## Ba2Lu2O5 in P4/mmm, tetragonal, P = 4 GPa
hybrid DFT (HSE06) results
computed bandgap: 3.51 eV

## V2W in P-3m1, trigonal
DFT (LDA) results
computed bandgap: 0.00 eV

## BaMgO2 in P4/mmm
hybrid DFT (HSE06) results
computed bandgap: 1.46 eV

## CaO2 in Immm, orthorhombic
HSEsol results
computed bandgap: 3.92 eV

## YLuO3 in Pnma, orthorhombic, (001) in-plane biaxial strain of +3%
hybrid DFT (HSE06) results
computed bandgap: 5.88 eV

## Al6PAs5 in C222, orthorhombic, (001) in-plane biaxial strain of +0.75%
hybrid DFT (HSE06) results
computed bandgap: 2.04 eV

## YCu4Ga in Cmmm
sX-LDA results
computed bandgap: 0.00 eV

## TiSe2 in P21/c
B1WC results
computed bandgap: 0.66 eV
experimental value: TiSe2 (1T, normal state (1x1x1), P-3m1): band gap = 0.07 eV (300 K, earlier equilibrium experiments)

## chalcopyrite AgAlSe2 in I-42d, at 1 GPa
hybrid DFT (HSE06) results
computed bandgap: 2.36 eV
experimental value: AgAlSe2 (chalcopyrite, I-42d) at ambient pressure: band gap = 2.55 eV

## rutile OsO2, [110]–[001] shear strain: +1.8%
hybrid DFT (HSE06) results
computed bandgap: 0.00 eV

## Hg2InAlI4 in P1
HISS results
computed bandgap: 1.83 eV

## AgPN2 in I-42d, tetragonal, P = 8 GPa
DFT (LDA) results
computed bandgap: 2.27 eV

## KLa2RuO6 in C2/m, monoclinic
DFT (LDA) results
remark: not the ground state
computed bandgap: 0.25 eV

## β-Ga2O3 in C2/m, at 5 GPa
hybrid DFT (HSE06) results
computed bandgap: 4.33 eV
experimental value: Ga2O3 (C2/m) at ambient pressure: band gap = 4.8 eV (approximate)

## Mg2BeTe3 in Cc, monoclinic
DFT (r2SCAN) results
computed bandgap: 2.77 eV

## HfTiSn in I4mm, tetragonal
WC results
computed bandgap: 0.00 eV